C12H8AuN5O3 in C2, No. 5, -1.5% isotropic strain within the (001) plane by HSE06+D3(BJ) => calculated VBM–CBM gap 2.3 eV
Co2Ga2Ge in P-3m1, No. 164, +1% isotropic strain within the (0001) plane by r2SCAN => average volume per atom 13 A^3/atom
Zn2In2GaGe in P1, +0.8% biaxial strain in the (001) plane by r2SCAN => average volume per atom 20 A^3/atom
SiC in P3m1, +1.5% shear strain between [11-20] and [0001] by LDA => reciprocal of the direction-averaged inverse hole effective mass 0.641 mₑ, energy difference ΔE with respect to the unstrained lattice 1.187 meV per atom, shearing stress (τ) 2.480 GPa [measured: unstrained SiC (6H, P63mc): hole mass = 1 m_e]
MnFeCo3Ni2Pd in C2/m, No. 12 by PBEsol => D(E) averaged from about 0.4 eV below to about 0.4 eV above EF 1.175 states/eV per atom, spin polarisation of the electronic states near the Fermi level -18.76 %, Γ-point frequency of the computational cell's topmost phonon branch 319.6 cm⁻¹, largest single-site spin moment (m_max) 2.961 μ_B, relative energy E_rel (reference: P-1 ordering) 1.839 meV per atom
C14H8ClNO2 in P2_12_12_1, No. 19, under 1.5 GPa pressure by rVV10 => average volume per atom 10 A^3/atom [measured: C14H8ClNO2 (P212121) at ambient pressure: volume = 10.99 Å³/atom (294 K, diffraction)]
Fr2CuCl5 in P4/mmm, No. 123, -0.75% isotropic strain within the (001) plane by PBEsol (remark: doubtful: the k-mesh, or the interpolation on it, may be too coarse) => magnetization M 0.1 μB/atom
triuranium silicide in I4/mmm, No. 139, initial space group Fmmm, No. 69 by r2SCAN (remark: without LO-TO splitting) => highest Γ-point phonon frequency 300 cm⁻¹
W3Ag2Ni in P4/mmm by MS-B86bl => ΔHf 0.5 eV/atom
2H-niobium disulfide in P6_3/mmc, No. 194 by r2SCAN+rVV10 (remark: doubtful: it includes the strain energy of another functional's geometry) => ΔE (vs. R3m phase) -2.88 meV per atom
hexagonal ZrO in P-62m, +1% biaxial strain in the (0001) plane by BLYP => average volume per atom 14 A^3/atom [measured: unstrained ZrO (Fm-3m): volume = 12.33 Å³/atom (diffraction)]
Ti2Pd5Cu in I4/mmm by PBEsol => ΔHf -0.5 eV/atom
B11 TiAg in P4/nmm, No. 129 by PET-MAD-S 1.6 (machine-learned potential) => elastic stiffness coefficient c44 67.13 GPa, Hill-averaged Poisson ratio 0.345, polycrystalline longitudinal elastic wave velocity vl 4.609 km/s, transverse wave speed cT in a polycrystalline solid 2.244 km/s, elastic-constant Debye temperature TD 290.6 K
MnVB6 in Cm, No. 8 by HSE06 => calculated VBM–CBM gap 0.0 eV
NbPt4Se8Te2 in P3m1, No. 156, +2.4% isotropic strain within the (0001) plane by rVV10 => calculated VBM–CBM gap 0.0 eV
RbMoTeO6 in P-31c by r2SCAN => theoretical density 4.428 g/cc, mean nearest-neighbour (NN) spacing 2.064 angstrom, unit cell dimension a 5.331 angstrom, cell parameter along the c axis 12.34 angstrom
WV3P4 in Pm, No. 6 by r2SCAN => average of the 6 shortest interatomic distances from the W site 2.479 angstrom
TiNbSb in I4mm, No. 107 by r2SCAN => compression modulus 146 GPa
Fe3PtNi4 in Pmmm, No. 47, uniaxial strain ∥ [100]: +1% by PET-OMat-S (machine-learned potential) => average volume per atom 12 A^3/atom
AuIn2SnBi in P3m1, No. 156, +3% isotropic strain within the (0001) plane by PBEsol => D(E) averaged from about 0.2 eV below to about 0.2 eV above EF 0.452 states/eV per atom, mean in-plane stress σ∥ (positive = tensile) 1.467 GPa
TaAg3 in Fm-3m, No. 225 by EAM (force field) => compression modulus 115 GPa
PbSrPBr in R3m, No. 160 by vdW-DF-cx => reciprocal of the direction-averaged inverse hole effective mass 0.734 mₑ
Pd6SbTe2 in I4mm, No. 107 by r2SCAN => unit cell dimension a 4.125 angstrom, cell parameter along the c axis 20.30 angstrom, theoretical density 9.768 g/cc, mean nearest-neighbour (NN) spacing 2.700 angstrom
MnFe2Ni2Ir7 in Cmm2, No. 35 by HSE06 => D(E) averaged from about 0.4 eV below to about 0.4 eV above EF 0.573 states/eV per atom, spin polarisation of the electronic states near the Fermi level 5.49 %, largest single-site spin moment (m_max) 4.069 μ_B
MoSnS2Se2 in C2/m, on the lattice of HfSnS2Se2 by HSE06 => D(E) averaged from about 0.2 eV below to about 0.2 eV above EF 0.280 states/eV per atom
CdMnSSe in Pmm2, no spin by PBEsol => unit cell dimension a 3.818 angstrom, cell length b 3.729 angstrom, cell parameter along the c axis 11.57 angstrom, theoretical density 5.611 g/cc, mean nearest-neighbour (NN) spacing 2.330 angstrom
lanthanum niobate in I4_1/amd, No. 141 by PBEsol => electron effective mass 1.10 mₑ
LaAuGa6 in P4/mmm, No. 123 by optB88-vdW => D(E) averaged from about 0.2 eV below to about 0.2 eV above EF 0.289 states/eV per atom
InBi4Se7 in P-3m1, No. 164 by GFN1-xTB (tight binding) (remark: without LO-TO splitting) => highest Γ-point phonon frequency 222 cm⁻¹
Sr2PtCoSi2 in P-4m2, No. 115 by r2SCAN => average volume per atom 24 A^3/atom
C6H22Br4N2Sn in P-1, No. 2 by r2SCAN => relative permittivity εr (electronic contribution, averaged over directions) 2.809, direction-averaged n(0) 1.676
CaTiSeO6 in P312, on the lattice of CaGeSeO6 by HSE06 => calculated VBM–CBM gap 4.1 eV